Computed values

BaOsSbO6 (P312)
functional: r²SCAN
formation enthalpy: -1.88 eV/atom

Ba-Ir-In compound BaIr$_{2}$In$_{9}$ (P6/mmm, no. 191)
functional: MACE-MPA-0 (machine-learned potential)
cell volume per atom: 25.3 Å³ per atom
experiment: volume 24.16 Å³/atom (293 K, diffraction)